Calculated properties

r2SCAN gives La3Sc2Ag3 (Immm) an electron occupation of the 4d subshell per silver atom of 9.7 and a centroid of the occupied Ag 4d PDOS (EF = 0) of -5.13 eV.
r2SCAN predicts that Gd2Co7-type Th2Co7 has an atomic volume of 14.9 Å³ per atom. In experiments on Th2Co7 (P63/mmc), the volume is 14.98 Å³/atom (diffraction).
r2SCAN predicts that La3Mg2Ag (Cmmm) has an interband part of Im ε(ω) at a photon energy of 0.5 eV of 58, an interband part of Im ε(ω) at a photon energy of 0.75 eV of 35, an interband part of Im ε(ω) at a photon energy of 1 eV of 32, an interband part of Im ε(ω) at a photon energy of 1.25 eV of 33, an interband part of Im ε(ω) at a photon energy of 1.5 eV of 25 and an interband part of Im ε(ω) at a photon energy of 2 eV of 14.
r2SCAN gives Ti2VRh9 (P4/mmm) an unsigned quadrupole coupling constant (QCC) of V of 0.156 MHz and a highest ν_NQR(V) of 0.033 MHz.
r2SCAN predicts that NaLiTeS3 (P2_1/m) has an atomic volume of 22.4 Å³ per atom.
r2SCAN gives InGa3N4 (Cm) a ratio of bulk to shear moduli (K/G) of 1.93, a longitudinal wave speed cL of 6.86 km/s, a shear sound velocity of 3.80 km/s, an average sound speed v_avg of 4.23 km/s, a Debye temp. of 545 K and a minimal lattice thermal conductivity (k_min) of 1.5 W m⁻¹ K⁻¹.
r2SCAN gives RbBi(SO4)2 (R-3) a formation energy from the elements of -1.66 eV/atom.
r2SCAN gives La2Ni4InAl (P-3m1) a spectral width of the indefinite-permittivity range of 0.00 eV and an average imaginary part of the interband relative permittivity (800–2500 nm) of 25.